DFT results

Compound  Space group  Case  Method  Remark  Average volume per atom [Å3/atom]  lab value
IrCo2Al3  P4/mmm  -  HSE06 hybrid DFT  doubtful  12  -
tetragonal Ga₂PN  P4/mmm  -  HISS  -  13  -
BaSrCa2O2S2  P3m1  -  r²SCAN+D3(BJ)  -  24  -
tetragonal ordered Mg₀.₆Zn₀.₄O  I4/mmm  6 GPa  GGA-PBEsol  -  9  -
tetragonal MgZr₆Al  P4/mmm  -  EAM (force field)  -  22  -
rhombohedral Ba₂AgN  R3m  -  SCAN  -  29  -
tetragonal SrTaNO₂  P4mm  -  HSE06 hybrid DFT  -  13  -
monoclinic AuSn₂  C2/m  -  GGA-PBEsol  -  23  AuSn2 (Pbca): volume 23.72 Å³/atom (diffraction)
hcp silver  -  -  WC  -  17  volume 17.81 Å³/atom (diffraction)
orthorhombic ordered Ge₀.₆₂₅Si₀.₃₇₅  Amm2  -  GFN1-xTB (tight binding)  -  23  -
rhombohedral YInS₂  R3̄m  -  optB88-vdW  -  26  -
tetragonal AlGa₂PAs₂  I4̄m2  uniaxial strain ∥ [100]: +2%  DFT-LDA  -  22  -